DFT results

r2SCAN meta-GGA gives PbMoF6 (R-3m) a lattice parameter along the a axis of 7.279 Å, a cell parameter along the c axis of 7.237 Å, a density ρ of 6.257 g/cm³, a ⟨d$_{NN}$⟩ of 2.050 Å and a smallest separation between any lead atom and another atom of 2.670 Å.
B3PW91 predicts that HfNAt (Pmmn) has a calculated band gap of 2.27 eV.
PET-OMat-S (machine-learned potential) predicts that VRu2WN4 (P3m1) (remark: without LO-TO splitting) has a highest Γ-point phonon frequency of 613 cm^-1.
PET-OMat-S (machine-learned potential) gives MgCoPt2B (P4/mmm) (on the lattice of MgCoNi2B) an incompressibility of 380 GPa.
LDA (VWN) predicts that CoNi2Ga (P4/mmm) has a mean density of states in a window of roughly ±0.2 eV centred on E$_F$ of 1.248 states/eV per atom, an average v$_F$ of 1.879 10⁵ m/s, a spin polarization ratio near the Fermi energy of -69.94 % and a largest on-site spin moment of 1.238 μ_B.
vdW-DF2 predicts that the hafnium telluride Hf$_5$Te$_4$ (I4/m) has a formation energy of -0.42 eV atom⁻¹.
r2SCAN-L predicts that the Li-Yb-Pb compound LiYbPb (P$\bar{6}$m2) (remark: doubtful: it includes the strain energy of another functional's geometry) has a formation energy of -0.56 eV atom⁻¹.
Experiment gives unstrained VSe (P63/mmc) a volume of 16.59 Å³/atom (diffraction). MACE-MPA-0 (machine-learned potential) gives VSe (vanadium monoselenide) (P6$_3$/mmc) ((10$\bar{1}$0) in-plane biaxial strain of -1.2%) (remark: not the ground state) an average volume per atom of 17.9 A^3/atom.
MACE-MPA-0 (machine-learned potential) gives TiSi$_3$NbC$_5$ (P3m1) an elastic stiffness c44 of 41.37 GPa, an isotropic Poisson ratio (VRH) of 0.330, a polycrystalline longitudinal sound velocity of 8.429 km/s, a transverse elastic wave velocity in the polycrystal of 4.244 km/s and a θ$_D$^el of 622.9 K.
SCAN+rVV10 predicts that the hafnium zirconium platinum selenide HfZr$_2$PtSe$_8$ (P2/m) has an average volume per atom of 24.2 A^3/atom.
GGA-PBEsol predicts that the Fe-Ga-Sn compound Fe$_5$Ga$_2$Sn (I4/mmm) has an average volume per atom of 12.4 A^3/atom.
r2SCAN meta-GGA gives the calcium titanium tin oxide Ca$_2$Ti$_2$SnO$_8$ (C2/m) (+3% axial strain in the [001] direction) a ΔE vs. the undeformed cell of 7.020 meV per atom and a uniaxial stress (tension positive) of 5.890 GPa.
GGA-PBEsol predicts that the W-Al compound WAl$_5$ (R32) ((10$\bar{1}$0) in-plane biaxial strain of +2%) has a calculated band gap of 0.00 eV.
GGA-PBEsol predicts that the Ca-Pd-Ag-In compound Ca$_2$Pd$_3$AgIn$_4$ (P$\bar{4}$m2) has a formation energy of -0.50 eV atom⁻¹.
r2SCAN meta-GGA predicts that CoPtAl2 (P21) (-1.5% uniaxial strain along [100]) has a net spin moment of 0.26 μ_B/atom.
HLE17 predicts that ordered Ge$_{0.5}$Sn$_{0.5}$Te (P4/mmm) (strained +3% in shear between [001] and [110]) has a R at 589 nm of 68.73 %, a n at 589 nm of 4.001, an imaginary refractive index (589 nm) of 5.116, a n at 193 nm of 1.448 and an imaginary refractive index (193 nm) of 0.858.
AM05 gives the Ti-Zn-Ga compound Ti$_2$ZnGa (P4/mmm) an average volume per atom of 15.0 A^3/atom.
r2SCAN meta-GGA predicts that AlIn$_3$As$_2$Sb$_2$ (P3m1) has a lattice parameter along the a axis of 4.390 Å, a cell parameter along the c axis of 14.52 Å, a density ρ of 5.242 g/cm³ and a ⟨d$_{NN}$⟩ of 2.648 Å.
HSE06 hybrid DFT predicts that C15 uranium dialuminide has a mean density of states in a window of roughly ±0.2 eV centred on E$_F$ of 0.333 states/eV per atom, a spin polarization ratio near the Fermi energy of -16.97 % and a largest on-site spin moment of 2.528 μ_B.
PET-OMat-S (machine-learned potential) gives the Mn-Ni-Ag compound MnNi$_{12}$Ag$_3$ (P4/mmm) (remark: without LO-TO splitting) a highest Γ-point phonon frequency of 271 cm^-1.
GGA-PBEsol gives the tin hafnium selenide SnHfSe$_4$ (P$\bar{4}$2c) a formation energy of -0.55 eV atom⁻¹.
GGA-PBEsol gives Be$_2$AsN$_3$ (Cmc2$_1$) an orientationally averaged effective hole mass (harmonic average) of 0.803 m_0.
DFT-LDA gives the V-W-In compound VWIn (P3m1) (at the lattice parameters of VWAl) a mean density of states in a window of roughly ±0.2 eV centred on E$_F$ of 0.288 states/eV per atom and an average v$_F$ of 4.888 10⁵ m/s.
HSE06+D3 gives CGa$_4$Br$_6$O (R3m) (1 GPa) a lattice parameter along the a axis of 12.55 Å, a cell parameter along the c axis of 7.408 Å, a density ρ of 3.879 g/cm³, a ⟨d$_{NN}$⟩ of 2.100 Å and a mean distance between the Br site and its first-shell neighbors of 2.323 Å.
r2SCAN meta-GGA predicts that the Co-Ni compound CoNi$_3$ (Pmmn) has a calculated band gap of 0.00 eV.
MACE-MPA-0 (machine-learned potential) predicts that Ag$_2$P$_2$O$_7$ (C2/m) has an average volume per atom of 13.8 A^3/atom.
r2SCAN meta-GGA gives Li$_2$SnF$_6$ (lithium hexafluorostannate) (P321) ((10$\bar{1}$0) in-plane biaxial strain of +1%) an average volume per atom of 11.4 A^3/atom.
rev-vdW-DF2 gives LuScH2Br4 (P-62m, no. 189) a formation energy of -1.61 eV atom⁻¹.
r2SCAN+rVV10 predicts that the magnesium tin oxide MgSn$_2$O$_3$ (C2/m) (-3% (001) biaxial strain, out-of-plane dimension fixed) has a calculated band gap of 1.64 eV.
GGA-PBEsol predicts that the chromium ruthenium phosphide CrRuP (Pnma) has a formation energy of -0.52 eV atom⁻¹.
vdW-DF2 predicts that the Fe-Co-Mn compound Fe$_2$CoMn$_3$ (P2/m) ((010) in-plane biaxial strain of -1.5%) has a net spin moment of 0.00 μ_B/atom.
GGA-PBEsol predicts that Al4N2AsSb (Pmm2) (+1% biaxial strain in the (100) plane) (remark: doubtful: the k-mesh, or the interpolation on it, may be too coarse) has a ΔE vs. the undeformed cell of 1.846 meV per atom and an average in-plane stress (tensile positive) of 0.750 GPa.